DFT results

DFT (r2SCAN) gives the (010) face of alpha-PbO2 (d_slab = 11.9 Å) an electron affinity of 7.12 eV. DFT-LDA predicts that Ag substituting for Ni in NiP2 (Pnnm) (25% Ag) has a density of states within about 0.4 eV of the Fermi energy of 0.376 states/eV per atom. DFT (PBEsol) gives HfGeO4 (P21212) a mean atomic volume of 10.6 Å³ per atom. In experiments on HfGeO4 (I41/a), the volume is 10.34 Å³/atom (diffraction). PET-OMat-S (machine-learned potential) predicts that SrMgAg (Fmmm) has a mean atomic volume of 29.0 Å³ per atom. hybrid DFT (HSE06) predicts that Sr2TaNbO6 (Fm-3m) has a calculated band-gap energy of 0.00 eV. sX-LDA predicts that BeZn4S5 (I-4m2) has a calculated band-gap energy of 3.55 eV. MACE-MPA-0 (machine-learned potential) gives CoPdNi4 (P4mm) a C44 of 130.4 GPa, a Hill-averaged Poisson ratio of 0.300, a longitudinal sound velocity vl (polycrystalline) of 5.920 km s⁻¹, a transverse acoustic velocity vT in polycrystalline form of 3.163 km s⁻¹ and a Debye temperature derived from elastic moduli of 462.6 K. SevenNet-l3i5 (machine-learned potential) predicts that Mn3CuO4 (Fmmm) has a B0 of 94 GPa.